Computed values

Calculations on tetragonal CoGaGe [P4/nmm, No. 129] ((001) plane strained biaxially by -2.4%) with PBEsol yield a length of lattice vector a of 3.826 angstrom, a cell length c of 5.529 angstrom, a mass density of 8.260 g/cc, a nearest-neighbor distance averaged over all atoms of 2.438 angstrom, a min. Ge–1NN distance of 2.420 angstrom and a distance from germanium to the furthest atom in its first coordination sphere of 3.056 angstrom. Calculations on Li2BaCrO4 [I-42m] (on the lattice of Li2SrCrO4) with SevenNet-l3i5 (machine-learned potential) yield a G_H of 32.77 GPa, a Young's modulus (Voigt–Reuss–Hill average) of 89.31 GPa, an elastic stiffness constant C11 of 160.4 GPa, an elastic stiffness constant C12 of 75.89 GPa, an elastic stiffness constant C13 of 86.44 GPa and an elastic stiffness constant C33 of 158.7 GPa. Calculations on tetragonal CsMg₄SbBi₂ [P4/mmm, No. 123] with r2SCAN yield a ΔH_f of -0.6 eV atom⁻¹. Calculations on MgZnHg2Te4 [I-42m] (+1% biaxial strain in the (001) plane) with TPSSh yield a calculated minimum direct energy gap of 1.043 eV. With BEEF-vdW, we obtain for cubic Nb₇Ni [Im3̄m, No. 229] a ν_VRH of 0.349, a v_L (polycrystal) of 5.372 km/s, a S-wave velocity of the polycrystalline material of 2.588 km/s and an elastic-constant Debye temperature T_D of 334.9 K. Measurements on Cd0.5Zn0.5S0.5Se0.5 (wurtzite, P63mc) find a band gap of 2.45 eV (film, 300 K, optical transmission). With PBEsol, we obtain for hexagonal CdZnSSe [P6₃mc, No. 186] ((101̄0) plane strained biaxially by -1%) a calculated minimum direct energy gap of 1.108 eV. Calculations on Mn3FeCo4 [Pmmm] with PET-OMat-S (machine-learned potential) yield a G_H of 94.05 GPa, a Young's modulus (Voigt–Reuss–Hill average) of 235.0 GPa, a ν_VRH of 0.249, a v_L (polycrystal) of 5.888 km/s, a S-wave velocity of the polycrystalline material of 3.403 km/s and an elastic-constant Debye temperature T_D of 495.9 K. Calculations on trigonal InScAl₂N₄ [P3m1, No. 156] with mBJ yield a conduction-band effective mass of 0.42 m0. With v2-sregTM, we obtain for tetragonal Mn₂PtNi₉ [P4/mmm, No. 123] a net magnetic moment μ of 1.1 μ_B/atom. Calculations on tetragonal MnFe₂Al [P4/mmm, No. 123] with PBEsol yield a lowest ω_opt(Γ) (< 0 if imaginary) of 232.1 cm-1. With r2SCAN, we obtain for tetragonal GaMnIr₂ [P4/mmm, No. 123] (all spins aligned parallel) a net magnetic moment μ of 1.0 μ_B/atom. Calculations on orthorhombic Cs₃NbO₄ [Imm2, No. 44] (+1.5% biaxial (001) strain at constant perpendicular cell length) with r2SCAN yield a conduction-band effective mass of 0.55 m0. With PET-OMat-S (machine-learned potential), we obtain for NbCo2Ir [Fm-3m] an elastic stiffness constant C11 of 118.4 GPa, an elastic stiffness constant C12 of 243.1 GPa and an elastic stiffness constant C44 of 95.59 GPa. When CdSe (F-43m) is measured, the band gap is 1.68 eV (zincblende, 298 K). With rSCAN, we obtain for zinc-blende CdSe [F-43m] a calculated band-gap energy of 1.0 eV. With r2SCAN, we obtain for MgMnZn [P4/nmm] a calculated band-gap energy of 0.0 eV. Calculations on Cd6S2Se3Te [Cm] with GW (G0W0 from r²SCAN) yield a calculated minimum direct energy gap of 1.299 eV. Calculations on orthorhombic Ti₃WAlCo [Amm2, No. 38] with r2SCAN yield a ΔH_f of -0.3 eV atom⁻¹. Calculations on cubic TiWMn₄ [F4̄3m, No. 216] with optB88-vdW yield a calculated band-gap energy of 0.0 eV. Calculations on tetragonal MnLi₂SiTe₄ [I4̄2m, No. 121] with PBEsol+DMFT yield a maximum dynamically screened moment of a d shell in the paramagnetic state of 4.779 μ_B and a maximum equal-time d-shell moment of 4.803 μ_B. Calculations on InAsSTe2 [Imm2] with MACE-MPA-0 (machine-learned potential) yield a lowest ω_opt(Γ) (< 0 if imaginary) of -142.4 cm-1. In the lab, NiMn (Pm-3m) shows a volume of 13.23 Å³/atom (diffraction). Calculations on β-NiMn with PET-OMat-S (machine-learned potential) yield a volume per atom of 12 Å3/atom. With HSE06, we obtain for TiV3In2C2 [P3m1] a ΔH_f of -0.5 eV atom⁻¹. With MACE-MPA-0 (machine-learned potential), we obtain for triclinic ZnScAlSeTe₃ [P1, No. 1] a lowest ω_opt(Γ) (< 0 if imaginary) of 51.24 cm-1. Calculations on Ni5Si [Cmmm] (+1.6% biaxial strain in the (001) plane) with PBEsol yield a distance from silicon to the furthest atom in its first coordination sphere of 2.470 angstrom and a strain along the (001) plane normal of -2.131 %.